{"compound": "HgZn2SeTe2", "space_group": "I-4m2, #119", "method": "r²SCAN", "modulus of rigidity (Hill average) [GPa]": 21.19, "E_VRH [GPa]": 55.72, "C11 [GPa]": 84.20, "C12 [GPa]": 25.18, "C13 [GPa]": 41.32}
{"compound": "CoAs6Te2", "space_group": "P-62m, #189", "method": "PET-OMat-S (machine-learned potential)", "volume per atom [Å^3/atom]": 21.7}
{"compound": "Co4FeDy", "space_group": "P-6m2, #187", "system": "ε_biax = +1% in the (0001) plane, all other strains zero", "method": "PBEsol", "N(E) within ~0.2 eV of EF [states/eV per atom]": 2.083, "spin polarization ratio near the Fermi energy [%]": -81.50, "max. atomic spin moment ms [μB]": 4.584, "elastic strain energy [meV atom⁻¹]": 2.833, "half-trace of the in-plane stress tensor (compression negative) [GPa]": 3.221}
{"compound": "Ba2H3NO6", "space_group": "P-62m, #189", "system": "ε_biax = +3.6% in the (0001) plane", "method": "HSE06@PBE", "theoretical band gap [eV]": 4.80}
{"compound": "ordered Ge0.4Si0.6C", "space_group": "P3m1, #156", "system": "ε_biax = +3% in the (0001) plane", "method": "PBE", "volume per atom [Å^3/atom]": 11.8}
{"compound": "Al6Ru3Ti", "space_group": "Amm2, #38", "method": "PBEsol", "N(E) within ~0.2 eV of EF [states/eV per atom]": 0.425}
{"compound": "BaCO3", "space_group": "R3m", "method": "r²SCAN", "remark": "without LO-TO splitting", "maximum zone-center phonon frequency (no LO-TO splitting) [cm^-1]": 1412, "expt.": "BaCO3 (Pnma): highest zone-centre phonon = 1520 cm⁻¹ (unpolarised Raman)"}
{"compound": "CeMg", "space_group": "Pm-3m", "system": "+2.4% uniaxial strain along [001]", "method": "PW91", "volume per atom [Å^3/atom]": 27.9, "expt.": "unstrained CeMg (Pm-3m): volume = 29.61 Å³/atom (diffraction)"}
{"compound": "zinc-blende GaAs", "space_group": "F-43m", "method": "PBE", "theoretical band gap [eV]": 0.15, "expt.": "band gap = 1.42 eV (zincblende, 298 K)"}
{"compound": "orthorhombic perovskite barium plumbate", "method": "PBE+D3(BJ)", "theoretical band gap [eV]": 0.23}
{"compound": "wurtzite ZnTe", "space_group": "P63mc", "method": "rSCAN", "theoretical band gap [eV]": 1.79, "expt.": "ZnTe (P63mc): band gap = 2.3 eV (nanostructure, micro-photoluminescence of single nanowires at room temperature)"}
{"compound": "TiWO5", "space_group": "Pm", "system": "-2.4% uniaxial strain along [001]", "method": "PBEsol", "elastic strain energy [meV atom⁻¹]": 4.215, "uniaxial stress (tension positive) [GPa]": -4.554}
{"compound": "AlTaTi2C2", "space_group": "P6_3/mmc, #194", "method": "PBE", "N(E) within ~0.4 eV of EF [states/eV per atom]": 0.346}
{"compound": "Na2InCrO4", "space_group": "C2/m", "system": "-1.5% biaxial strain in the (001) plane", "method": "MACE-MPA-0 (machine-learned potential)", "elastic strain energy [meV atom⁻¹]": 3.686, "half-trace of the in-plane stress tensor (compression negative) [GPa]": -3.388}
{"compound": "ordered InP0.5Sb0.5", "space_group": "R3m, #160", "system": "+0.75% strain applied along the [0001] axis", "method": "CHGNet 0.3.0 (machine-learned potential)", "volume per atom [Å^3/atom]": 30.7}
{"compound": "YMgKN2", "space_group": "P-4m2, #115", "system": "pressurized to 1 GPa", "method": "HSE06@PBE", "theoretical band gap [eV]": 2.13}
{"compound": "CsCl-type CsH", "space_group": "Pm-3m", "system": "+1.5% shear strain between [110] and [001]", "method": "LDA", "elastic strain energy [meV atom⁻¹]": 0.166, "shear stress [GPa]": 0.151}
{"compound": "ordered Sc0.5Ga0.5N", "space_group": "P3m1, #156", "system": "shear strain of +3.6% between the [11-20] and [0001] directions", "method": "LDA", "theoretical band gap [eV]": 2.36}
{"compound": "GaAlSc3N5", "space_group": "Imm2, #44", "system": "ε_biax = +0.75% in the (010) plane", "method": "PBE", "volume per atom [Å^3/atom]": 10.7}
{"compound": "Pb6SeTe5", "space_group": "P-3m1, #164", "method": "r²SCAN", "lattice parameter a [Å]": 4.579, "unit cell dimension c [Å]": 22.44, "mass density [g/cm3]": 7.986, "mean nearest-neighbor separation [Å]": 3.227, "shortest Se–neighbor distance in the first coordination shell [Å]": 3.130, "longest center-to-vertex distance in the Se coordination polyhedron [Å]": 3.130}
{"compound": "AlGaO3", "space_group": "R3m, #160", "system": "ε_biax = +1% in the (0001) plane", "method": "PBEsol", "lattice parameter a [Å]": 3.118, "unit cell dimension c [Å]": 35.06, "mass density [g/cm3]": 4.885, "mean nearest-neighbor separation [Å]": 1.910, "shortest O–neighbor distance in the first coordination shell [Å]": 1.800, "longest center-to-vertex distance in the O coordination polyhedron [Å]": 2.059}
{"compound": "wurtzite indium(III) nitride", "space_group": "P6_3mc, #186", "method": "PET-OMAD-S (machine-learned potential)", "remark": "without LO-TO splitting", "maximum zone-center phonon frequency (no LO-TO splitting) [cm^-1]": 555, "expt.": "InN (F-43m): highest zone-centre phonon = 457 cm⁻¹ (film, Raman scattering)"}
{"compound": "Ba2CuO2Cl", "space_group": "R-3m", "method": "PBEsol", "theoretical min. direct gap [eV]": 2.290}
{"compound": "n = 2 Ruddlesden–Popper Ti2Sr3O7", "system": "ε_biax = -1% in the (001) plane", "method": "AM05", "theoretical band gap [eV]": 1.89, "expt.": "unstrained Ti2Sr3O7 (I4/mmm): band gap = 3.44 eV (powder, 295 K, diffuse reflectance)"}